Task: estimate the r2SCAN+U result for monoclinic LiFeSi4O10 in P2/c, No. 13.
Answer: bulk modulus B0 46 GPa

Q: What does r²SCAN give for rhombohedral Sr6Nb7O21 (strontium niobium oxide) in R-3, No. 148?
A: The bulk modulus B0 is 194 GPa.

Q: What does r²SCAN give for euclase (BeAlSiO4(OH))?
A: The bulk modulus B0 is 158 GPa.
When it is measured, the bulk modulus is 159 GPa (euclase, single crystal, isothermal, pressure derivative assumed 4, static compression).

Task: estimate the r²SCAN result for HoNiAl2 in Cmcm.
Answer: bulk modulus B0 101 GPa

Q: What does r2SCAN+rVV10 give for rhombohedral Sb2TeBr in R-3m, No. 166?
A: The bulk modulus B0 is 24 GPa.

Q: What does r²SCAN give for Zr4ZnGa3 in Pmm2?
A: The bulk modulus B0 is 120 GPa.

Q: What does r2SCAN+U give for Th2S3-type Ti2O3 in Pnma, No. 62?
A: The bulk modulus B0 is 209 GPa.
As measured, it has a bulk modulus of 258.3 GPa (powder, synchrotron X-ray diffraction under pressure).

Task: estimate the r²SCAN result for tetragonal Zr-Fe-Rh compound Zr4FeRh in I422, No. 97.
Answer: bulk modulus B0 121 GPa

Task: estimate the r2SCAN+rVV10 result for monoclinic Ag2InGaTe2Se2 in C2, No. 5.
Answer: bulk modulus B0 50 GPa

Task: estimate the r2SCAN+rVV10 result for Zn3Al2Te6 in C2.
Answer: bulk modulus B0 41 GPa

Task: estimate the r²SCAN result for Sr2Sb2O7 in Imma.
Answer: bulk modulus B0 149 GPa

Task: estimate the r²SCAN result for orthorhombic YCo2B6 (yttrium cobalt boride) in Immm, No. 71.
Answer: bulk modulus B0 241 GPa

Task: estimate the r2SCAN+rVV10 result for monoclinic Ba2Mg3H10 (barium magnesium hydride) in C2/m, No. 12.
Answer: bulk modulus B0 43 GPa

Q: What does r²SCAN give for tetragonal Mn-Fe-Ga compound MnFe2Ga3 in P4/mmm, No. 123?
A: The bulk modulus B0 is 123 GPa.

Q: What does r2SCAN+rVV10 give for rhombohedral NiSe?
A: The bulk modulus B0 is 75 GPa.

Task: estimate the r²SCAN result for monoclinic Na4Sr2SiP4 in Cc, No. 9.
Answer: bulk modulus B0 36 GPa

Q: What does r²SCAN give for monoclinic NaAl3Si3O11 in Cc, No. 9?
A: The bulk modulus B0 is 66 GPa.

Task: estimate the r²SCAN result for monoclinic Ba2(CN2)Cl2 in C2/m, No. 12.
Answer: bulk modulus B0 39 GPa

Task: estimate the r2SCAN+rVV10 result for Ag2BeSnTe4 in I-42m.
Answer: bulk modulus B0 48 GPa

Task: estimate the r²SCAN result for LaNi2GeH in Cmcm.
Answer: bulk modulus B0 121 GPa

Q: What does r²SCAN give for RuNbO4 in I41md?
A: The bulk modulus B0 is 249 GPa.

Task: estimate the r2SCAN+U result for MnTaO4 in P-1.
Answer: bulk modulus B0 177 GPa

Task: estimate the r2SCAN+U result for tetragonal Ga2VO4 (gallium vanadium oxide) in P4122, No. 91.
Answer: bulk modulus B0 202 GPa

Q: What does r2SCAN+rVV10 give for monoclinic BiSb3Se6 in P21/m, No. 11?
A: The bulk modulus B0 is 30 GPa.

Q: What does r²SCAN give for pyrite-type SiO2?
A: The bulk modulus B0 is 351 GPa.
Measurements on SiO2 (amorphous, fused quartz) find a bulk modulus of 36.4 GPa (ultrasonic).

Q: What does r2SCAN+rVV10 give for hexagonal Ba3SnN (barium tin nitride) in P63/mmc, No. 194?
A: The bulk modulus B0 is 26 GPa.

Q: What does r²SCAN give for CaSeO4 in I41/a?
A: The bulk modulus B0 is 88 GPa.

Q: What does r²SCAN give for cubic Mo6Ni6C (molybdenum nickel carbide) in Fd-3m, No. 227?
A: The bulk modulus B0 is 282 GPa.

Q: What does r²SCAN give for orthorhombic Fe-Ir compound Fe3Ir13 in Amm2, No. 38?
A: The bulk modulus B0 is 320 GPa.

Q: What does r²SCAN give for MnFeP2 in P21/m?
A: The bulk modulus B0 is 141 GPa.

Task: estimate the r2SCAN+rVV10 result for Cs2NaYCl6 in Fm-3m.
Answer: bulk modulus B0 25 GPa

Task: estimate the r2SCAN+U result for monoclinic V6O13 (vanadium oxide) in C2/m, No. 12.
Answer: bulk modulus B0 177 GPa